DFT results

beta-Cu2HgI4 (I-42m)
functional: DFT-HSE06
E$_f$: -0.47 eV/atom

ZrIr$_7$ (Fm$\bar{3}$m)
functional: DFT-PBEsol
E$_f$: -0.35 eV/atom

Co$_5$Ga (Cmmm)
functional: DFT-PBEsol
E$_f$: -0.06 eV/atom

Al3GaN2AsP (Cm)
functional: DFT-HSE06
E$_f$: -0.59 eV/atom

Pd$_3$In (Pm$\bar{3}$m)
functional: mBEEF
E$_f$: -0.47 eV/atom
experiment: Pd3In (I4/mmm): formation enthalpy -212.6 kJ/mol (powder, 320 K, liquid-tin solution calorimetry)

BaSr2MgSi2O8 (P-3m1)
functional: DFT-PBEsol
E$_f$: -3.08 eV/atom

AlHfBi (P4/nmm)
functional: PET-OMat-S (machine-learned potential)
E$_f$: -0.08 eV/atom

Ga4PAsSb2 (Pmm2)
functional: AM05
E$_f$: -0.20 eV/atom

PbCr2O6 (P-31m)
functional: DFT-HSE06
E$_f$: -1.35 eV/atom

Ti2GaO (R3m)
functional: DFT-PBEsol
E$_f$: -1.57 eV/atom

TiZn$_2$Sb (I$\bar{4}$m2)
functional: MACE-MPA-0 (machine-learned potential)
E$_f$: -0.17 eV/atom

Al$_3$BP$_4$ (R3m)
functional: DFT-r2SCAN
E$_f$: -0.47 eV/atom

Sc$_4$SnC$_2$Sb (P$\bar{6}$m2)
functional: DFT-r2SCAN
E$_f$: -0.88 eV/atom

Li2PbGeTe3Se (Cm)
functional: rVV10
remark: doubtful: it includes the strain energy of another functional's geometry
E$_f$: -0.51 eV/atom

K$_2$MgSnTe$_4$ (I$\bar{4}$2m)
functional: vdW-DF2
E$_f$: -0.82 eV/atom

GaSiO$_3$ (P$\bar{3}$1m)
functional: MACE-MPA-0+D3(BJ) (machine-learned potential)
E$_f$: -2.47 eV/atom

Na$_2$SiSO$_6$ (R3)
functional: r2SCAN+D3(BJ)
E$_f$: -1.91 eV/atom

CsRb2Ir3Te6 (Cm)
functional: MACE-MPA-0 (machine-learned potential)
E$_f$: -0.50 eV/atom

CdIn$_2$SiAsP$_3$ (Cm)
functional: DFT-PBEsol
E$_f$: -0.19 eV/atom

Hf$_2$Zr$_2$O (P4/mmm)
functional: BEEF-vdW
E$_f$: -1.07 eV/atom

Pd$_2$NiAl$_3$ (P4/mmm)
functional: PET-OMat-S (machine-learned potential)
E$_f$: -0.79 eV/atom

In$_2$B$_4$N$_3$P$_3$ (C222)
functional: DFT-HSE06
remark: doubtful: it includes the strain energy of another functional's geometry
E$_f$: -0.02 eV/atom

Al$_4$C$_2$SSe (I$\bar{4}$)
functional: PET-OMat-S (machine-learned potential)
E$_f$: -0.52 eV/atom

TiZr (Pmma)
functional: PET-OMat-S (machine-learned potential)
E$_f$: 0.04 eV/atom

Al$_4$SiO$_8$ (C2/m)
functional: DFT-r2SCAN
E$_f$: -3.19 eV/atom

Ca$_2$Mg$_2$SiGe$_5$ (Pm)
functional: DFT-r2SCAN
E$_f$: -0.24 eV/atom

ZnV2O6 (Amm2)
functional: DFT-r2SCAN
E$_f$: -2.25 eV/atom

Cd$_2$Be$_2$SeTe$_3$ (P3m1)
functional: DFT (LDA)
remark: doubtful: it includes the strain energy of another functional's geometry
E$_f$: -0.28 eV/atom

AlZrZn$_2$ (Amm2)
functional: BEEF-vdW
E$_f$: -0.17 eV/atom

NiPtO$_3$ (R$\bar{3}$)
functional: DFT-r2SCAN
E$_f$: -0.84 eV/atom

Nb5C2N3 (P-6m2)
functional: PET-OMat-S (machine-learned potential)
E$_f$: -0.81 eV/atom

NbIrGa (P$\bar{6}$2m)
functional: SG4
E$_f$: -0.61 eV/atom